BrPZn2 (P3m1), sheet, 3 layers / PBEsol+D3(BJ) (remark: doubtful: the gap is so narrow that the bands may be crossed or inverted) / calculated smallest direct gap 0.069 eV
ordered InP0.5As0.5 (P3m1), (11-20) facet, 4.2 Å film / PBE0@PBE / calculated smallest direct gap 3.193 eV
alpha-quartz germanium oxide (P3121), (0001) facet, 5.8 Å film / PBE+D3(BJ) / calculated smallest direct gap 2.070 eV [observed: bulk GeO2 (hexagonal, quartz type, P3121): band gap 6.6 eV]
ordered In0.8Al0.2Sb (Cm), (010) facet, 4.6 Å film / PBEsol / calculated smallest direct gap 1.325 eV
Al2GeO7Si (Cm), (010) facet, 7.8 Å film / HSE06@PBE / calculated smallest direct gap 4.811 eV
GeN2OSi (P21), (100) facet, 4.8 Å film / PBE0@PBE / calculated smallest direct gap 4.984 eV
alpha-GeSe (Pnma), sheet, 3 layers / PBE0@PBE / calculated smallest direct gap 2.017 eV [observed: GeSe (Pnma): smallest direct gap 1.52 eV (nanostructure, 4 layers, diffuse reflectance)]
S4SnTi (C2/m), sheet, 1 layer / PBE+rVV10L (remark: doubtful: the gap is so narrow that the bands may be crossed or inverted) / calculated smallest direct gap 0.717 eV
silicon / PBE0@PBE / calculated smallest direct gap 3.933 eV [observed: smallest direct gap 3.4 eV (300 K)]
ordered Sc0.5Ga0.25Al0.25N (P3m1), (11-20) facet, 6.6 Å film / PBEsol / calculated smallest direct gap 2.232 eV
AsGa3P2 (Imm2), (010) facet, 17.8 Å film / HSE06@PBE / calculated smallest direct gap 1.978 eV
Sr2HfSnO6 (I4/m), (100) surface, 11.5 Å film / HSE06 / calculated smallest direct gap 4.184 eV
ordered Sc0.5In0.5N (P4/mmm) / LDA / calculated smallest direct gap 0.976 eV
SnSiC2 (P63mc), (11-20) surface, 8.4 Å film / HSE06 / calculated smallest direct gap 1.116 eV
AsBaCdF (P4/nmm), (100) facet, 8.8 Å film / PBE0@PBE / calculated smallest direct gap 2.185 eV
B2CSe (R3m), sheet, 2 layers / HSE06@PBE / calculated smallest direct gap 3.558 eV
GaIn5Se6 (Cm), sheet, 2 layers / PBE+D3(BJ) / calculated smallest direct gap 1.111 eV
ordered Hg0.5Zn0.5S (P3m1) / HSE06@PBE / calculated smallest direct gap 1.304 eV
romarchite (stannous oxide), sheet, 2 layers / LDA / calculated smallest direct gap 2.092 eV [observed: bulk SnO (P4/nmm): smallest direct gap 2.27 eV]
thortveitite-type indium germanate, (110) facet, 15.7 Å film / PBEsol / calculated smallest direct gap 1.824 eV [observed: bulk In2Ge2O7 (C2/m): band gap 4.43 eV]
potassium yttrium tetrafluoride (R-3m) / LDA / calculated smallest direct gap 7.257 eV
MoW2S6 (Cm), sheet, 2 layers / PBE+D3(BJ) / calculated smallest direct gap 1.301 eV
Sn4Se3S5 (Cm), sheet, 1 layer / HSE06@PBE / calculated smallest direct gap 1.696 eV [observed: bulk SnS1.25Se0.75 (alloy, P-3m1): optical gap 1.71 eV (300 K, piezoreflectance)]
gamma-lithium metaaluminate, (001) facet, 7.9 Å film / HSE06@PBE / calculated smallest direct gap 5.400 eV
W2Se3Te (Pmn21), sheet, 1 layer / HSE06@PBE / calculated smallest direct gap 1.996 eV
ordered W0.5Mo0.5Se2 (Pmmn), sheet, 2 layers / HSE06 / calculated smallest direct gap 1.838 eV [observed: bulk W0.5Mo0.5Se2 (alloy, P63/mmc): smallest direct gap 1.6 eV (80 K, reflectance)]
cadmium selenide, (10-10) film, about 11 Å thick, with Te for the outermost Se / PBE / calculated smallest direct gap 0.839 eV
SSeSn (Cm) / rev-vdW-DF2 / calculated smallest direct gap 0.738 eV
orthorhombic GeS (Pnma), sheet, 2 layers / HSE06@PBE / calculated smallest direct gap 2.117 eV [observed: bulk GeS (Pnma): smallest direct gap 1.7 eV (single crystal, 20 K, photoreflectance)]
bismuth(III) telluride (R-3m), sheet, 3 layers / PBE+D3(BJ) / calculated smallest direct gap 0.450 eV [observed: bulk Bi2Te3 (R-3m): smallest direct gap 0.18 eV]
ordered CaZnS1.5Se0.5 (P3m1), (11-20) facet, 8.3 Å film / LDA / calculated smallest direct gap 2.242 eV
Al4P2AsSb (Cm), (010) surface, 8.1 Å film / HSE06 / calculated smallest direct gap 2.003 eV